First-principles data

| Compound | Symmetry | Method | Result | measured |
|---|---|---|---|---|
| Sc4InTe6 | #63 | r2SCAN+rVV10 | magnetic moment per atom 0.00 μ_B/atom | - |
| Ta2VC2 | #166 | r²SCAN | enthalpy of formation -0.62 eV atom⁻¹ | - |
| MnF3 | C2/c | r2SCAN+U | atomic volume 12.7 Å3/atom | volume 12.55 Å³/atom (diffraction) |
| LiZn2GaSe4 | #82 | r2SCAN+rVV10 | ρ 4.82 g/cc; energy of cohesion 3.27 eV atom⁻¹ | - |
| LiHfNi4 | #216 | r2SCAN+rVV10 | ρ 9.42 g/cc; ΔE vs. competing phases 29 meV per atom; energy of cohesion 4.97 eV atom⁻¹; density of states at the Fermi level 0.80 per eV per atom | - |
| parkerite (Ni3Bi2S2) | - | r²SCAN | shear modulus G 20 GPa; Young's modulus E 54 GPa | - |
| Cu2ZnSiTe3S | Cm | r²SCAN | atomic volume 24.2 Å3/atom | - |
| MgTi4Co5 | #166 | r2SCAN+rVV10 | shear modulus G 93 GPa; Young's modulus E 232 GPa | - |